YHSe2 (P21/m) by PET-OMAD-S+D3(BJ) (machine-learned potential) -> mean atomic volume 22 Å³ per atom
GaPO4 (I-4), +1% uniaxial strain along [110] by vdW-DF3-opt2 -> mean atomic volume 14 Å³ per atom [measured: unstrained GaPO4 (P3121): volume = 12.74 Å³/atom (293 K, diffraction)]
Al5P3Sb2 (I-4m2, #119) by r²SCAN -> mean atomic volume 24 Å³ per atom
1T-PdSe2 by r2SCAN+SOC -> mean atomic volume 21 Å³ per atom [measured: PdSe2 (Pbca): volume = 21.20 Å³/atom (diffraction)]
Zn3S2Se (Cmc2_1, #36) by SevenNet-l3i5 (machine-learned potential) -> mean atomic volume 21 Å³ per atom
BeS (P4_2/mnm, #136), uniaxial strain ε = +0.5% along [001] by SevenNet-l3i5 (machine-learned potential) -> mean atomic volume 15 Å³ per atom
Sc3GaO (Pm-3m, #221) by GGA-PBEsol -> mean atomic volume 16 Å³ per atom
Zr3SeS5 (R3, #146) by LDA -> mean atomic volume 21 Å³ per atom
Ge3Si2C3 (Fmm2, #42) by BEEF-vdW -> mean atomic volume 14 Å³ per atom
VRuCoSi3 (R3m), -2% biaxial strain in the (0001) plane by N12 -> mean atomic volume 13 Å³ per atom
SrGaB2S6 (R-3, #148) by SevenNet-0 (machine-learned potential) -> mean atomic volume 22 Å³ per atom
W2MoGeC4 (P3m1, #156), (11-20)-plane biaxial strain: -0.5% by HSE03 -> mean atomic volume 12 Å³ per atom
ZnAlBO4 (I-4, #82), (001)-plane biaxial strain: -0.8% by LDA -> mean atomic volume 10 Å³ per atom
Cs2SeF2Br4 (I4/mmm, #139) by PET-MAD-S 1.6 (machine-learned potential) -> mean atomic volume 33 Å³ per atom
MgCN2 (Pnma, #62), at 1.5 GPa by r²SCAN -> mean atomic volume 10 Å³ per atom
CaAgO2 (C2/m, #12) by MACE-MPA-0 (machine-learned potential) (remark: doubtful) -> mean atomic volume 14 Å³ per atom
KRbRuO2Cl4 (I-4m2) by AM05 -> mean atomic volume 26 Å³ per atom
bcc V by AM05 -> mean atomic volume 13 Å³ per atom [measured: volume = 13.73 Å³/atom (diffraction)]
Zr3Au2In (P4/mmm) by HSE -> mean atomic volume 20 Å³ per atom
Ca3La3AsP2S3 (Cm, #8) by GGA-PBEsol -> mean atomic volume 25 Å³ per atom
Ga5As4P (Imm2) by r²SCAN -> mean atomic volume 22 Å³ per atom
Cs2Ca2SbBi (P4mm) by HISS+SOC -> mean atomic volume 45 Å³ per atom
Mo2SnPb3 (Fmm2, #42) by HSE -> mean atomic volume 22 Å³ per atom
CsRbCa2Bi2 (P4mm, #99) by LDA -> mean atomic volume 40 Å³ per atom